Simulation summary

TlAlSCl2 (Pnma) by r2SCAN → volume 27.4 Å³ per atom
Br1 H3 Si1 (P2$_1$/c) by r2SCAN+D4 → volume 17.3 Å³ per atom
Cu1 Na1 Se1 (P6$_3$/mmc) by HSE06+D3 → volume 18.2 Å³ per atom; vs expt.: Cu1 Na1 Se1 (P4/nmm): volume = 19.11 Å³/atom (diffraction)
B1 Li1 Ni1 (P6$_2$22) by r2SCAN → volume 9.7 Å³ per atom
Ge4 K2 O7 (P-3) by r2SCAN → volume 17.0 Å³ per atom
K2 Mn2 O7 Zn1 (P-42$_1$m) by r2SCAN+U → volume 16.0 Å³ per atom
Nb4Ru (I4/m) by PBE → volume 17.2 Å³ per atom
Bi1 Cu2 Li1 O4 (P4/mmm) by r2SCAN+rVV10 → volume 11.3 Å³ per atom
ordered Rb$_{0.5}$Na$_{0.5}$O (Pnma) by r2SCAN → volume 16.2 Å³ per atom
YAgTe2 (R-3m) by r2SCAN → volume 29.3 Å³ per atom
La4NiMn3O12 (P-1) by r2SCAN+rVV10 → volume 11.7 Å³ per atom
Eu1 Ir1 Rh1 (Imma) by r2SCAN → volume 18.3 Å³ per atom
B2 YIn (Pm-3m) by r2SCAN → volume 26.4 Å³ per atom; vs expt.: volume = 27.65 Å³/atom (diffraction)
KAgS (Pnma) by HSEsol → volume 31.3 Å³ per atom
O3 Sb2 (Cmme) by PBE → volume 26.9 Å³ per atom; vs expt.: O3 Sb2 (Fd-3m): volume = 17.17 Å³/atom (diffraction)
Al5 Mo1 (R-3c) by r2SCAN → volume 15.2 Å³ per atom; vs expt.: volume = 15.47 Å³/atom (diffraction)
P1 Ru1 Ta1 (F-43m) by r2SCAN → volume 16.4 Å³ per atom
Co1 Ni1 O5 P1 (C2/c) by r2SCAN+rVV10 → volume 10.0 Å³ per atom
Ag1 Au1 Br6 Rb2 (C2/m) by r2SCAN+rVV10 → volume 30.5 Å³ per atom
Ge1 Na1 O4 V1 (Pnma) by r2SCAN+U → volume 12.5 Å³ per atom
Cl8 Fe3 O2 Tl3 (Fmm2) by r2SCAN+U+rVV10 → volume 25.5 Å³ per atom
Mn2FeO6 (P21/c) by r2SCAN+U → volume 9.5 Å³ per atom
CoIn (P6/mmm) by r2SCAN → volume 17.8 Å³ per atom
CdCoS2 (P3m1) by r2SCAN → volume 21.7 Å³ per atom
Cu1 Fe1 O5 Sr2 (P4/mmm) by r2SCAN+U → volume 12.5 Å³ per atom
NaRu2As2 (I4/mmm) by r2SCAN+rVV10 → volume 17.6 Å³ per atom
KTlI2 (R-3m) by HSE06 → volume 45.4 Å³ per atom
F4 Pb1 Zn1 (I4$_1$/a) by r2SCAN → volume 14.9 Å³ per atom
Ba1 Mn3 O4 (P2$_1$) by r2SCAN+U → volume 15.8 Å³ per atom
Lu1 Re2 W1 (Pm-3m), spin-restricted by r2SCAN → volume 16.8 Å³ per atom
Fe5 Li9 O14 (C2) by r2SCAN+U → volume 8.7 Å³ per atom
Ag1 F3 Rb1 (Pm-3m) by r2SCAN → volume 16.5 Å³ per atom; vs expt.: Ag1 F3 Rb1 (I4/mcm): volume = 16.94 Å³/atom (diffraction)